Computed values

orthorhombic NbW$_2$MoSe$_8$ (space group Imm2, orthorhombic), biaxial ε$_∥$ = +2.25%, (010) plane by GFN1-xTB (tight binding) → V/N 19 Å^3/atom
TiBiFe2O6 (space group R3) by PET-OMat-S (machine-learned potential) (remark: not the ground state; without LO-TO splitting) → top zone-centre optical mode 610 cm^-1
orthorhombic TaNbV$_2$N$_4$ (space group Pmm2, orthorhombic), biaxial ε$_∥$ = +3%, (001) plane by DFT (PBEsol) → V/N 10 Å^3/atom
monoclinic Sn$_2$PbSi$_5$ (space group Pm, monoclinic), biaxial ε$_∥$ = +1.2%, (001) plane by DFT (PBE) → unit cell dimension a 6.049 Å, b lattice parameter 4.252 Å, unit-cell edge length c 8.333 Å, density 4.533 g cm⁻³, mean NN distance 2.475 Å, shortest bond length from Pb to its first coordination sphere 2.675 Å
orthorhombic Al$_3$PAs$_2$ (space group Imm2, orthorhombic) by DFT-LDA → calculated E$_g$ (direct) 1.451 eV
Fe2Co3Ni3 (space group P4mm), +3% biaxial strain in the (001) plane by RPBE → net magnetic moment μ 1.5 μB per atom
CoCl2, sheet by r2SCAN meta-GGA → largest local magnetic moment (spin contribution) 2.629 μ_B
tetragonal CdAlGaS$_4$ (space group I$\bar{4}$, tetragonal), biaxial ε$_∥$ = -2%, (110) plane by DFT (PBE) → orientationally averaged effective hole mass (harmonic average) 0.499 m_e
alpha-WP$_2$, +0.8% axial strain in the [010] direction by DFT (PBEsol) → V/N 15 Å^3/atom [experiment: unstrained WP2 (C2/m): volume = 14.60 Å³/atom (diffraction)]
trigonal Mn$_2$PBr (space group P3m1, trigonal) by HSE03 → net magnetic moment μ 0.0 μB per atom
tetragonal CoRhAl$_2$ (space group P4/mmm, tetragonal) by DFT (PBE) → net magnetic moment μ 0.1 μB per atom
monoclinic Fe$_2$Pt$_2$PdNi (space group Cm, monoclinic) by EAM (force field) → bulk modulus 202 GPa
CsCl-type RhAl by DFT (PBEsol) → bulk modulus 212 GPa
trigonal AuCuSn$_2$ (space group P3m1, trigonal), -2% axial strain in the [0001] direction by r2SCAN meta-GGA → V/N 21 Å^3/atom
orthorhombic Cs$_2$S$_3$ (space group Cmc2$_1$, orthorhombic), at the lattice parameters of Cs$_2$Se$_3$ by r2SCAN meta-GGA → electron effective mass m* 0.75 m_e
monoclinic SnGe$_3$TeSe$_3$ (space group Pm, monoclinic), biaxial ε$_∥$ = +2.4%, (001) plane by r2SCAN meta-GGA → calculated E$_g$ (direct) 0.970 eV
monoclinic Ga$_2$Al$_2$As$_3$Bi (space group Pm, monoclinic), +1% axial strain in the [100] direction by PET-MAD-S 1.6+D3(BJ) (machine-learned potential) → V/N 25 Å^3/atom
trigonal Mg$_3$Hg$_2$ZnTe$_6$ (space group P3m1, trigonal) by rVV10+SOC → V/N 34 Å^3/atom
antifluorite Li$_2$Te (space group Fm$\bar{3}$m, cubic), -4.5% axial strain in the [001] direction by DFT (PBEsol) → calculated energy gap 2.0 eV
trigonal WRu$_2$ (space group P$\bar{3}$m1, trigonal) by r2SCAN meta-GGA → elastic constant C$_{13}$ 160.7 GPa, elastic constant C$_{33}$ 535.0 GPa, elastic constant C$_{44}$ 68.92 GPa, Voigt-Reuss-Hill Poisson ratio ν$_{VRH}$ 0.354, aggregate compressional wave velocity V$_P$ 5.492 km s⁻¹, transverse elastic wave velocity in the polycrystal 2.609 km s⁻¹
rhombohedral CoNiSn$_4$ (space group R$\bar{3}$m, rhombohedral) by PET-OMat-S (machine-learned potential) (remark: without LO-TO splitting) → top zone-centre optical mode 181 cm^-1
AuPdSnBi (space group P3m1) by DFT (PBEsol) → density 11.73 g cm⁻³, mean NN distance 2.765 Å, unit cell dimension a 4.298 Å, unit-cell edge length c 5.582 Å, mean distance between the palladium site and the 8 closest atoms 2.799 Å
KCdI3 (space group Pm-3m), on the lattice of KGeI3 by DFT (PBEsol) → near-Fermi-level density of states (DOS, window half-width ≈ 0.2 eV) 0.304 states/eV per atom
GeSiN2O (space group Cc) by DFT (PBE) (remark: doubtful: it includes the strain energy of another functional's geometry) → formation enthalpy -1.0 eV/atom
L12 ZrAl$_3$ (space group Pm$\bar{3}$m, cubic) by optB88-vdW (remark: doubtful) → mean Fermi velocity ⟨v$_F$⟩ 6.879 10⁵ m/s
TiZrGe (space group Cmcm) by DFT (PBEsol) → transverse elastic wave velocity in the polycrystal 3.186 km s⁻¹, Θ$_D$ (elastic) 404.5 K
rhombohedral In$_7$Te$_{10}$ (space group R32, rhombohedral), biaxial ε$_∥$ = -2.4%, (11$\bar{2}$0) plane by HSE06@PBE → calculated energy gap 1.6 eV
tetragonal PbSiGe$_2$ (space group P$\bar{4}$m2, tetragonal) by DFT-LDA → shear modulus (VRH average) 38.95 GPa, VRH Young's modulus 96.64 GPa, elastic constant C$_{11}$ 120.5 GPa, elastic constant C$_{12}$ 25.04 GPa, elastic constant C$_{13}$ 42.23 GPa, elastic constant C$_{33}$ 99.06 GPa
rhombohedral ScInN$_2$ (space group R$\bar{3}$m, rhombohedral), -4.5% axial strain in the [0001] direction by MACE-MPA-0 (machine-learned potential) → energy relative to the unstrained structure 19.83 meV atom⁻¹, axial stress under uniaxial loading (tensile positive) -11.79 GPa
alpha-PbF2 (space group Pnma), +0.5% biaxial strain in the (010) plane by DFT (PBEsol) → total (electronic + ionic) dielectric constant 37 [experiment: unstrained PbF2 (phase not stated): static permittivity = 26.3 (298 K)]
trigonal HgZnTe$_2$ (space group P3m1, trigonal), P3m1-ordered, unlike-pair fraction 17% by PET-MAD-S 1.6+D3(BJ) (machine-learned potential) → formation enthalpy -0.4 eV/atom
La2TiMnS6 (space group Fm-3m) by DFT (PBEsol) → formation enthalpy -1.5 eV/atom